DFT results

Crystal & Space group & Case & Method & Remark & Result & measured \\
\hline
Pb$_{5}$S$_{4}$Te & C2/m & (010) slab, 4.3 Å film & DFT-HSE06 & - & computed lowest direct bandgap 2.252 eV & - \\
MoWGeSi$_{3}$ & Amm2 & (010) slab, 4.6 Å film & DFT-r2SCAN & - & WF 4.4 eV & - \\
Zn$_{3}$V & Pm$\bar{3}$m & neutral vacant zinc site, 32-atom cell, V-rich & DFT-PBEsol & - & E$_{form}$ 2.0 eV & - \\
ZrSe$_{2}$ & Pca2$_{1}$ & (100) slab, 13.3 Å film & rSCAN & - & ionization energy 4.3 eV & ZrSe2 (P-3m1): ionisation energy = 6.12 eV (single crystal, (001) face, photoemission) \\
CaCl$_{2}$ & Fm$\bar{3}$m & neutral vacant chlorine site, 24-atom cell, Cl-rich & LAK & doubtful: it includes the strain energy of another functional's geometry & E$_{form}$ 4.8 eV & - \\
Al$_{2}$O$_{3}$ & R3m & - & DFT-PBE & - & computed largest eigenvalue gap in the neighborhood of the Fermi level 4.007 eV; computed energy gap between occupied and unoccupied states 4.007 eV & Al2O3 (R-3c): band gap = 8.8 eV \\
TiHfZrSr$_{3}$O$_{9}$ & Amm2 & - & RPBE & - & mean atomic volume 14 Å^3/atom & - \\
PtSeTe & P3m1 & (11$\bar{2}$0) slab, 5.9 Å film & MACE-MPA-0 (machine-learned potential) & - & surface energy 0.7 J/m2 & - \\
SnBa$_{2}$O$_{4}$ & I4/mmm & (001) slab, 6.7 Å film & HSE06@PBE & - & ionization energy 4.8 eV & - \\
ilmenite-type SnZnO$_{3}$ & - & (0001) slab, 18.7 Å film & PET-OMAD-S (machine-learned potential) & - & surface energy 0.5 J/m2 & - \\
hexagonal Li3P & P63/mmc & (11-20) surface, 10.6 Å film & DFT-PBE & - & E$_{vac}$ − E$_{CBM}$ 3.2 eV & - \\
SnPb$_{4}$S$_{3}$Te$_{2}$ & I4mm & (010) slab, 12.5 Å film & DFT-r2SCAN & - & mean nearest-neighbor separation 2.822 Å; film thickness t from the outermost nuclear positions 9.885 Å; shortest interatomic distance d$_{min}$ 2.705 Å & - \\